{"compound": "ScRhAu2", "space_group": "#123", "system": "+1.5% uniaxial strain along [110]", "method": "PBEsol", "lowest zone-center optical phonon frequency (negative if imaginary) [1/cm]": 99.11}
{"compound": "RhAl", "space_group": "#10", "method": "HSE06", "density of states N(E) averaged over approximately EF ± 0.2 eV [states/eV per atom]": 0.353}
{"compound": "zircon LuVO4", "system": "+1.6% biaxial strain in the (001) plane", "method": "SevenNet-0+D3(BJ) (machine-learned potential)", "average volume per atom [A^3/atom]": 13.1, "experiment": "unstrained LuVO4 (I41/amd): volume = 12.80 Å³/atom (298 K, diffraction)"}
{"compound": "Ba2LaRuO6", "space_group": "R-3", "system": "+1.5% biaxial strain in the (0001) plane", "method": "HISS", "remark": "not the ground state", "average volume per atom [A^3/atom]": 15.6, "experiment": "unstrained Ba2LaRuO6 (P-1): volume = 15.59 Å³/atom (diffraction)"}
{"compound": "Ba2AgCuP2", "space_group": "#187", "method": "r2SCAN+rVV10", "formation energy per atom [eV per atom]": -0.87}
{"compound": "NbAu2", "space_group": "#191", "system": "at 8 GPa", "method": "LDA", "density of states N(E) averaged over approximately EF ± 0.2 eV [states/eV per atom]": 0.294, "mean carrier speed at the Fermi energy [10⁵ m/s]": 6.525}
{"compound": "In3Al3P5Bi", "space_group": "#8", "method": "PBEsol", "hole effective mass (harmonic mean over directions) [mₑ]": 0.176, "Hill-averaged shear modulus GH [GPa]": 32.43, "Young's modulus (Voigt–Reuss–Hill average) [GPa]": 83.77, "Poisson's ratio (Voigt–Reuss–Hill average)": 0.292, "polycrystalline longitudinal elastic wave velocity vl [km s⁻¹]": 4.969}
{"compound": "Sn2Si5Ge", "space_group": "Pm", "method": "PET-OMAD-S (machine-learned potential)", "average volume per atom [A^3/atom]": 23.6}
{"compound": "Be3ZnSe4", "space_group": "#215", "method": "LDA", "calculated smallest direct gap [eV]": 2.489}
{"compound": "Mg2Li", "space_group": "#15", "method": "LDA", "calculated band gap Eg [eV]": 0.00}
{"compound": "BaNbNiAs2", "space_group": "#119", "method": "r²SCAN", "formation energy per atom [eV per atom]": -0.84}
{"compound": "MoSiC2", "space_group": "#156", "method": "PBEsol", "formation energy per atom [eV per atom]": 0.17}
{"compound": "Hf3Ir2Cu", "space_group": "#123", "method": "MS-PBEl", "formation energy per atom [eV per atom]": -0.68}
{"compound": "Cu6AlGe", "space_group": "#187", "method": "SevenNet-0 (machine-learned potential)", "bulk modulus B0 [GPa]": 117}
{"compound": "Au4Ag2ZnCd", "space_group": "I4/mmm", "system": "+3% uniaxial strain along [110]", "method": "r²SCAN", "lowest zone-center optical phonon frequency (negative if imaginary) [1/cm]": 49.38}
{"compound": "LiZrNO", "space_group": "#59", "method": "SCAN", "conduction-band effective mass [mₑ]": 0.72}
{"compound": "Al6As5N", "space_group": "#157", "method": "LAK", "remark": "doubtful: it includes the strain energy of another functional's geometry", "formation energy per atom [eV per atom]": -0.62}
{"compound": "RuPtNi2Ge2", "space_group": "#99", "method": "r²SCAN", "density of states N(E) averaged over approximately EF ± 0.2 eV [states/eV per atom]": 0.776, "spin polarization around the Fermi energy [%]": -48.33, "maximum atom-resolved spin moment [Bohr magnetons]": 0.796, "free-carrier plasma energy averaged over all directions [eV]": 2.972, "basal-plane Drude plasma energy ħω_p [eV]": 3.066, "unscreened plasma frequency along c [eV]": 2.774}
{"compound": "PbCdSn2Te4", "space_group": "#10", "method": "SCAN", "remark": "doubtful: it includes the strain energy of another functional's geometry", "formation energy per atom [eV per atom]": -0.27}
{"compound": "KRbLaYTe4", "space_group": "#10", "system": "-1.6% biaxial strain in the (001) plane", "method": "r2SCAN+SOC", "average volume per atom [A^3/atom]": 38.0}
{"compound": "MgLu2O4", "space_group": "#74", "method": "r2SCAN+D3(BJ)-ATM", "conduction-band effective mass [mₑ]": 0.39}
{"compound": "Na2HOBr", "space_group": "#11", "method": "r2SCAN+D4", "remark": "doubtful", "hole effective mass (harmonic mean over directions) [mₑ]": 0.982}
{"compound": "AuAlS2", "space_group": "#166", "method": "PBEsol", "lowest zone-center optical phonon frequency (negative if imaginary) [1/cm]": 87.87, "mean high-frequency relative permittivity": 8.085, "mean linear thermal expansivity at 300 K [ppm/K]": 6.330, "linear thermal expansion coefficient perpendicular to the c axis at 300 K [ppm/K]": 7.713, "linear expansion coefficient α∥c at 300 K [ppm/K]": 3.564, "Grüneisen coefficient at a temperature of 300 K": 0.750}
{"compound": "Hg4SiGe3", "space_group": "Pmm2", "method": "SOGGA", "formation energy per atom [eV per atom]": 0.22}